Task: estimate the r2SCAN result for Hg3S2Se [P63mc].
Answer: unit cell dimension a 4.257 Å, lattice parameter c 20.91 Å, density 7.540 g cm⁻³, ⟨dNN⟩ 2.591 Å, minimum first-shell distance around S 2.568 Å and maximum first-shell bond length around sulfur 2.587 Å

Experiment gives HoAl2 (Fd-3m) a = 7.81 Å and a density of 6.095 g/cm³ (X-ray density).
Task: estimate the PBEsol result for C15 HoAl2 (remark: not the ground state).
Answer: unit cell dimension a 7.766 Å, density 6.210 g cm⁻³, ⟨dNN⟩ 2.904 Å, minimum first-shell distance around Al 2.746 Å and maximum first-shell bond length around aluminum 2.746 Å

Task: estimate the HSE06 result for Ag2CdSiS2Se2 [C2] (uniaxial strain ε = -1.6% along [010]).
Answer: unit cell dimension a 13.19 Å, b lattice parameter 5.599 Å, lattice parameter c 5.736 Å, density 5.003 g cm⁻³, ⟨dNN⟩ 2.332 Å and minimum first-shell distance around Cd 2.587 Å

Task: estimate the HSE06 result for RbK2Ag3C6 [C2/m].
Answer: unit cell dimension a 12.31 Å, b lattice parameter 6.234 Å, lattice parameter c 8.179 Å, density 3.008 g cm⁻³, ⟨dNN⟩ 1.910 Å and β angle of the conventional unit cell 100.3 deg

Task: estimate the r2SCAN result for InGa4As3Sb2 [Imm2].
Answer: unit cell dimension a 4.195 Å, b lattice parameter 4.210 Å, lattice parameter c 29.77 Å, density 5.445 g cm⁻³ and ⟨dNN⟩ 2.538 Å

Task: estimate the r2SCAN result for Ti2Rh2Co2ZnAl [P-4m2] (P-4m2 configuration, 33% heteroatomic pairs).
Answer: unit cell dimension a 4.276 Å, lattice parameter c 5.749 Å, density 8.083 g cm⁻³ and ⟨dNN⟩ 2.571 Å

Task: estimate the r2SCAN result for Ba2CuO3 [Immm].
Answer: unit cell dimension a 3.798 Å, b lattice parameter 4.116 Å, lattice parameter c 13.07 Å, density 6.279 g cm⁻³, ⟨dNN⟩ 2.199 Å and minimum first-shell distance around Cu 1.922 Å

Q: What does r2SCAN give for PbZnTe2 [R-3m] (at 0.5 GPa)?
A: The unit cell dimension a is 4.281 Å, the lattice parameter c is 21.55 Å, the density is 7.686 g cm⁻³, the ⟨dNN⟩ is 2.984 Å, the minimum first-shell distance around Te is 2.906 Å and the maximum first-shell bond length around tellurium is 3.220 Å.

Q: What does r2SCAN give for SrCaMg2Cu4 [P4/mmm]?
A: The unit cell dimension a is 3.450 Å, the lattice parameter c is 26.52 Å, the density is 4.528 g cm⁻³, the ⟨dNN⟩ is 2.729 Å, the minimum first-shell distance around Cu is 2.465 Å and the maximum first-shell bond length around copper is 2.755 Å.

Task: estimate the r2SCAN+D3(BJ) result for SbS2 [C2/m].
Answer: unit cell dimension a 15.28 Å, b lattice parameter 3.902 Å, lattice parameter c 11.56 Å, density 4.329 g cm⁻³, ⟨dNN⟩ 2.332 Å and β angle of the conventional unit cell 124.1 deg

In experiments on AuSn2 (Pbca), a = 6.898, b = 7.011, c = 11.773 Å (diffraction, on the paper's own axes) and the density is 10.07 g/cm³ (ε, orthorhombic).
Q: What does r2SCAN give for AuSn2 [Pbca]?
A: The unit cell dimension a is 6.959 Å, the b lattice parameter is 7.065 Å, the lattice parameter c is 12.05 Å, the density is 9.740 g cm⁻³ and the ⟨dNN⟩ is 2.760 Å.

In the lab, C5H5NO (P41212) at ambient pressure shows a = 5.661, c = 13.625 Å (295 K, diffraction).
Task: estimate the HSE06+D3 result for C5H5NO [P41212] (at 2 GPa).
Answer: unit cell dimension a 5.466 Å, lattice parameter c 13.31 Å, density 1.588 g cm⁻³, ⟨dNN⟩ 1.115 Å, minimum first-shell distance around C 1.078 Å and maximum first-shell bond length around carbon 1.082 Å